Simulation summary

Task: estimate the WC result for HfVSi4 (010) (Amm2, orthorhombic) (film thickness 7.1 Å).
Answer: workfunction 4.6 eV

Q: What does optB88-vdW give for Sn replacing Sb (site 2 of 2) in a sheet of ordered Sb2S1.5Te1.5 (1 out of 8) (remark: doubtful)?
A: The workfunction is 5.4 eV.

Task: estimate the DFT-r2SCAN result for ordered Ta0.5Nb0.5As0.5P0.5 (010) (Imm2, orthorhombic) (film thickness 10.2 Å).
Answer: workfunction 4.7 eV

Q: What does DFT-PBE give for W2MoSi6 (001) (C222, orthorhombic) (film thickness 6.6 Å)?
A: The workfunction is 4.3 eV.

Task: estimate the DFT-PBE result for Cu (311) (film thickness 4.3 Å).
Answer: workfunction 4.2 eV
In experiments on it, the work function is 4.42 eV ((311) face).

Task: estimate the DFT-PBE result for TiMoN2 (10-10) (P-3m1, trigonal) (film thickness 7.4 Å).
Answer: workfunction 4.2 eV

Task: estimate the PBE+D3(BJ) result for an isolated sheet of Cu3Bi2 (P-3m1, trigonal) (1-layer).
Answer: workfunction 4.3 eV

Task: estimate the DFT-r2SCAN result for Hf2Ni3Si4 (110) (Cmce, orthorhombic) (film thickness 7.2 Å).
Answer: workfunction 4.5 eV

Q: What does DFT-PBE give for MnP-type CoAs (010) (film thickness 7.0 Å)?
A: The workfunction is 4.9 eV.

Task: estimate the DFT (LDA) result for the (100) surface of W4Mo (C2/m) (19.3 Å film).
Answer: workfunction 4.1 eV

Q: What does WC give for rock-salt GaN (001) (Fm-3m, cubic) (film thickness 10.7 Å)?
A: The workfunction is 4.8 eV.
When GaN (P63mc) is measured, the work function is 4.1 eV.

Q: What does DFT-r2SCAN give for Nb2VSn (010) (Ama2, orthorhombic) (film thickness 7.3 Å)?
A: The workfunction is 4.5 eV.

Task: estimate the rev-vdW-DF2 result for an isolated sheet of 1T-TaSe2 (1-layer).
Answer: workfunction 4.9 eV
In the lab, TaSe2 (P63/mmc) shows a work function of 5.5 eV (film, 4 layers, in-situ ultraviolet photoemission).

Task: estimate the DFT-PBE result for Bi substituting for Te (next to 2 Pt and 1 Zr) in a sheet of ZrPtSe2Te2 (8.33% Bi) (remark: doubtful).
Answer: workfunction 4.9 eV

Q: What does DFT-PBE give for B2 PdAl (110) (Pm-3m, cubic) (film thickness 4.4 Å)?
A: The workfunction is 4.8 eV.

Q: What does DFT-PBE give for the (100) surface of NiCuAl (Imm2) (6.8 Å film)?
A: The workfunction is 4.3 eV.

Task: estimate the DFT-PBEsol result for MoCo2B4 (001) (Immm, orthorhombic) (film thickness 18.5 Å).
Answer: workfunction 5.1 eV

Task: estimate the PW91 result for the (110) surface of CoPt2Ni (Pmmm) (4.3 Å film).
Answer: workfunction 5.3 eV

Q: What does DFT (LDA) give for MoGeSi (100) (Pmn2_1, orthorhombic) (film thickness 8.4 Å)?
A: The workfunction is 4.9 eV.

Q: What does DFT-PBE give for rutile VO2 (100) (film thickness 6.9 Å)?
A: The workfunction is 5.7 eV.
When VO2 (P21/c) is measured, the work function is 4.81 eV.

Q: What does DFT-PBE give for a (001) film of TiSi (about 10 Å thick)?
A: The workfunction is 4.1 eV.

Q: What does RPBE give for C49-TiSi2 (100) (film thickness 5.3 Å)?
A: The workfunction is 4.4 eV.
In the lab, TiSi2 (Fddd) shows a work function of 4.53 eV (photoemission in ultrahigh vacuum).

Task: estimate the DFT-PBEsol result for Au4Ag (001) (C2/m, monoclinic) (film thickness 12.3 Å).
Answer: workfunction 5.0 eV

Q: What does DFT-PBE give for the (100) surface of LaNi2P2 (I4/mmm) (6.0 Å film)?
A: The workfunction is 3.9 eV.